Task: estimate the PBEsol result for Sc₆Zr₂Ag(101̄0) surface (space group P6̄2m, hexagonal) (7.3 Å thin film).
Answer: E_vac − EF 3.78 eV

Task: estimate the LDA result for SrCrNiP₂(100) surface (space group I4̄m2, tetragonal) (7.6 Å thin film) (remark: doubtful).
Answer: E_vac − EF 3.86 eV

Task: estimate the MS-B86bl result for the (110) surface of TiPt2Al (space group P4/mmm) (8.0 Å film).
Answer: E_vac − EF 4.46 eV

Task: estimate the HISS result for a (11-20) film of NiSnBi (about 8 Å thick (on the ordered crystal's own axes), with Sb for the outermost Sn).
Answer: E_vac − EF 4.46 eV

Task: estimate the GAM result for the (100) surface of NiZrGeAs (space group P4/nmm) (3.7 Å film).
Answer: E_vac − EF 4.00 eV

Q: What does HSE06 give for VCu₂(101) surface (space group I4/mmm, tetragonal) (9.8 Å thin film)?
A: The E_vac − EF is 4.31 eV.

Task: estimate the LDA result for PdAg₄Zn₅(101) surface (space group P4/mmm, tetragonal) (6.0 Å thin film).
Answer: E_vac − EF 3.92 eV

Task: estimate the r2SCAN result for V₂HfMoO₈(010) surface (space group Cmm2, orthorhombic) (10.0 Å thin film).
Answer: E_vac − EF 5.15 eV

Task: estimate the r2SCAN result for NbRhNi(010) surface (space group Amm2, orthorhombic) (7.2 Å thin film).
Answer: E_vac − EF 4.25 eV

Q: What does r2SCAN give for ZrPS(100) surface (space group P4/nmm, tetragonal) (3.6 Å thin film)?
A: The E_vac − EF is 4.78 eV.

Q: What does PBEsol give for the (100) surface of BaZnAl3 (space group I-4m2) (6.7 Å film)?
A: The E_vac − EF is 3.47 eV.

Q: What does PBEsol give for PtPd₅(010) surface (space group C2/m, monoclinic) (16.5 Å thin film)?
A: The E_vac − EF is 5.01 eV.

Q: What does MS-B86bl give for diyttrium carbide electride(101̄1) surface (9.1 Å thin film)?
A: The E_vac − EF is 2.73 eV.
As measured, Y2C (R-3m) has a work function of 2.9 eV (polycrystal, photoelectron spectroscopy).

Q: What does vdW-DF-C09 give for Rh₂NiGe(110) surface (space group Fm3̄m, cubic) (8.3 Å thin film)?
A: The E_vac − EF is 4.84 eV.

Q: What does mTASK give for L12 Pt₃Sn(111) surface (space group Pm3̄m, cubic) (6.9 Å thin film)?
A: The E_vac − EF is 4.77 eV.

Q: What does HSE06 give for ordered Hf₀.₈Ti₀.₂Zn(101) surface (space group P4/mmm, tetragonal) (9.5 Å thin film)?
A: The E_vac − EF is 3.89 eV.

Q: What does HSE06 give for Ni₂Cu(001) surface (space group I4₁/amd, tetragonal) (10.5 Å thin film) (remark: doubtful)?
A: The E_vac − EF is 4.12 eV.

Task: estimate the PBEsol result for the (110) surface of MnAuAg (space group I4mm) (7.1 Å film).
Answer: E_vac − EF 4.61 eV

Task: estimate the PBEsol result for CaNiCN(100) surface (space group P4/nmm, tetragonal) (5.1 Å thin film).
Answer: E_vac − EF 3.12 eV

Task: estimate the PBEsol result for LuWO₄(010) surface (space group P2/c, monoclinic) (11.0 Å thin film).
Answer: E_vac − EF 3.71 eV

Task: estimate the HISS result for Co₃Ga₂Al₂(0001) surface (space group R3̄m, rhombohedral) (19.2 Å thin film).
Answer: E_vac − EF 4.83 eV

Q: What does SCAN+rVV10 give for Sn₂HgBi₂(100) surface (space group P1̄, triclinic) (8.8 Å thin film)?
A: The E_vac − EF is 4.52 eV.

Q: What does PBEsol give for the (110) surface of LaY3Ag2 (space group P4/mmm) (7.6 Å film)?
A: The E_vac − EF is 3.17 eV.

Task: estimate the r2SCAN result for the (010) surface of Sc6Se2S3 (space group C2/m) (16.4 Å film).
Answer: E_vac − EF 3.29 eV

Q: What does PBEsol give for Ti₅Te₄(110) surface (space group I4/m, tetragonal) (21.4 Å thin film)?
A: The E_vac − EF is 3.76 eV.

Task: estimate the r2SCAN+SOC result for PdAg₂(100) surface (space group Pnma, orthorhombic) (11.5 Å thin film).
Answer: E_vac − EF 4.42 eV

Task: estimate the r2SCAN result for In₃NSb₂(100) surface (space group I4̄m2, tetragonal) (4.2 Å thin film).
Answer: E_vac − EF 4.51 eV

Task: estimate the HSE06 result for Au₃Sn₂Bi(010) surface (space group P2₁/m, monoclinic) (8.4 Å thin film).
Answer: E_vac − EF 4.21 eV

Q: What does r2SCAN give for the (10-10) surface of UCuGa (space group P63/mmc) (7.9 Å film)?
A: The E_vac − EF is 4.63 eV.

Task: estimate the SOGGA result for Ir₃Zn₂(101̄1) surface (space group R3̄m, rhombohedral) (9.4 Å thin film).
Answer: E_vac − EF 4.92 eV

Q: What does HISS give for BaBi₃(111) surface (space group Pm3̄m, cubic) (8.8 Å thin film)?
A: The E_vac − EF is 3.52 eV.

Q: What does HSE06 give for a thin (101̄0)-oriented layer of V₆Au (~10 Å thick ({541} of the parent cubic lattice), outermost V replaced by Mn)?
A: The E_vac − EF is 4.47 eV.